First-principles data

Formula & Symmetry & System & experiment & Functional & Remark & Result \\
\hline
CeS$_{2}$ & Fm$\bar{3}$m, cubic & - & CeS2 (Pnma): volume 22.42 Å³/atom (diffraction) & MS-PBEl & - & mean atomic volume 24 Å³/atom \\
Li$_{4}$CaPbP$_{2}$H$_{2}$ & Amm2, orthorhombic & 1/1 SL & - & r²SCAN-L & doubtful: it includes the strain energy of another functional's geometry & enthalpy of formation -0.6 eV/atom \\
GeZrO$_{3}$ & R3m, rhombohedral & - & - & HSE06+BSE & - & electron–hole binding energy of the lowest direct excitonic state 0.509 eV; E$_{X}$ (lowest bright state) 4.355 eV; refractive index at λ = 589 nm from the Bethe–Salpeter equation 2.347 \\
MnNi$_{4}$Cu$_{3}$ & P4/mmm, tetragonal & - & - & PET-OMat-S (machine-learned potential) & - & Hill shear modulus 69.68 GPa; isotropic Young's modulus in the Voigt–Reuss–Hill (VRH) scheme 176.5 GPa; elastic stiffness coefficient c$_{11}$ 177.7 GPa; elastic stiffness coefficient c$_{12}$ 88.08 GPa; elastic stiffness coefficient c$_{13}$ 107.8 GPa; elastic stiffness coefficient c$_{33}$ 171.6 GPa \\
Sr$_{4}$SbBiO & I4mm, tetragonal & - & - & vdW-DF-cx & - & m$_{e}$* 0.21 mₑ \\
NbMo$_{5}$ & C2/m, monoclinic & - & - & DFT (r2SCAN) & - & mean Mo–neighbor distance (8 nearest neighbors) 2.745 Å \\
Cr4Ga & I4/m & - & - & DFT (PBEsol) & - & enthalpy of formation 0.0 eV/atom \\
LuScMn$_{2}$Ru$_{2}$Si$_{2}$Ge$_{2}$ & P2, monoclinic & 2/2 SL & - & optPBE-vdW & - & density of states within about 0.4 eV of the Fermi energy 0.505 states/eV per atom; degree of spin polarisation around E$_{F}$ -3.59 %; largest local magnetic moment (spin contribution) 2.681 Bohr magnetons \\
InBiSe$_{2}$ & R$\bar{3}$m, rhombohedral & - & - & PET-OMAD-S+D3(BJ) (machine-learned potential) & - & Hill shear modulus 16.15 GPa; isotropic Young's modulus in the Voigt–Reuss–Hill (VRH) scheme 43.83 GPa; elastic stiffness coefficient c$_{11}$ 82.97 GPa; elastic stiffness coefficient c$_{12}$ 37.05 GPa; elastic stiffness coefficient c$_{13}$ 47.70 GPa; elastic stiffness coefficient c$_{33}$ 48.75 GPa \\
Ti$_{3}$In & Pmmn, orthorhombic & - & - & DFT (PBEsol) & - & density of states within about 0.4 eV of the Fermi energy 1.113 states/eV per atom \\
Ru4SiGe & Pmc21 & 1 + 1 superlattice & - & DFT (r2SCAN) & - & mean Ge–neighbor distance (10 nearest neighbors) 2.617 Å \\
Cs2Cd2SbBi & P4mm & - & - & PET-OMat-S (machine-learned potential) & - & incompressibility 15 GPa \\
L12 Pt$_{3}$Ga & - & - & a = 3.893 Å (L1_2) & DFT (r2SCAN) & - & density ρ 18.18 g/cm3; average nearest-neighbour interatomic distance 2.765 Å; lattice parameter a 3.911 Å; mean Ga–neighbor distance (12 nearest neighbors) 2.765 Å \\
YTaN$_{2}$ & P6$_{3}$/mmc, hexagonal & - & - & MACE-MPA-0 (machine-learned potential) & - & incompressibility 268 GPa \\
Sc4CuAuZnAl & R3m & 1 + 1 superlattice & - & TASK & - & density of states within about 0.4 eV of the Fermi energy 0.575 states/eV per atom \\
RuWO$_{4}$ & P$\bar{4}$2$_{1}$m, tetragonal & 2/2 SL & - & DFT (PBEsol) & - & incompressibility 291 GPa \\
Ca$_{2}$ZrSiO$_{6}$ & P4/mmm, tetragonal & 1/1 SL & - & MACE-MPA-0 (machine-learned potential) & - & enthalpy of formation -3.0 eV/atom \\
TiNiPt$_{2}$Ga$_{2}$ & Amm2, orthorhombic & - & - & r²SCAN+rVV10 & - & density of states within about 0.4 eV of the Fermi energy 0.626 states/eV per atom \\
Ni$_{2}$Pd$_{2}$Si & Cmmm, orthorhombic & 3/3 SL & - & DFT (r2SCAN) & - & mean Ni–neighbor distance (2 nearest neighbors) 2.307 Å \\
TaRuCoPt & Pmmm, orthorhombic & - & - & RPA@r²SCAN & - & enthalpy of formation -0.4 eV/atom \\
K$_{2}$TaNbO$_{6}$ & R3m, rhombohedral & 1/1 SL & KTa0.5Nb0.5O3 (alloy): band gap 3.6 eV & SCAN0 & - & theoretical bandgap energy 4.7 eV \\
Au$_{3}$GaSe$_{4}$ & I$\bar{4}$2m, tetragonal & - & - & DFT (r2SCAN) & - & density of states within about 0.4 eV of the Fermi energy 0.499 states/eV per atom \\
CeSnO$_{4}$ & P4/mmm, tetragonal & 1/1 SL & - & DFT (r2SCAN) & - & mean atomic volume 12 Å³/atom \\
TaMoC2 & P-6m2 & 2 + 2 superlattice & - & RPA@r²SCAN & - & enthalpy of formation -0.2 eV/atom \\